When Y2SiO5 [Pnma] is calculated with LAK (remark: doubtful: it includes the strain energy of another functional's geometry), the ΔH_f is -3.6 eV atom⁻¹. Experimentally, Y2SiO5 (C2/c) has a formation enthalpy of -2868 kJ/mol (high-temperature drop solution calorimetry).
When InAl2GaAs2Bi2 [Cm] is calculated with DFT (LDA), the calculated energy band gap is 0.0 eV.
We ran PET-OMAD-S (machine-learned potential) on CaPt6B2 [P6/mmm] and found that its bulk elastic modulus is 176 GPa.
When Ta4CoCu3Al4 [Amm2] (pressure: 5 GPa) is calculated with MACE-MPA-0 (machine-learned potential), the atomic volume is 14 A^3/atom.
When GeSn3S7Te [P3m1] is calculated with r2SCAN+rVV10, the ΔH_f is -0.4 eV atom⁻¹.
When dithallium selenide [P-3m1] is calculated with PET-OMAD-S (machine-learned potential), the elastic stiffness coefficient c44 is 18.15 GPa, the ν_H is 0.301, the longitudinal wave speed c_L in a polycrystal is 1.931 km s⁻¹, the polycrystalline transverse sound velocity is 1.030 km s⁻¹ and the elastic-constant Debye temperature T_D is 109.2 K.
When Ni4AgSn2Sb [I4/mmm] is calculated with DFT-r2SCAN, the ΔH_f is 0.3 eV atom⁻¹.
When Zn2Ga3AlO8 [R-3m] is calculated with DFT-r2SCAN, the calculated minimum direct band gap is 3.639 eV.
We ran DFT (LDA) on V2Sn2S5Se3 [Pm] and found that its net magnetic moment μ is 0.1 μB/atom.
When AgCuCoSn [Pmmm] (+1.5% shear strain between [010] and [100]) is calculated with PET-OMAD-S (machine-learned potential) (remark: without LO-TO splitting), the ω_max(Γ) is 221 cm-1.
We ran DFT-HSE06 on K2LiScBr6 [I4/m] ((001)-plane biaxial strain: +0.75%) and found that its calculated minimum direct band gap is 4.548 eV, its energy relative to the unstrained structure is 0.237 meV per atom and its ⟨σ_∥⟩ (tension positive) is 0.179 GPa.
We ran PET-OMat-S (machine-learned potential) on CuInSnSe4 [Imma] and found that its ΔH_f is -0.4 eV atom⁻¹.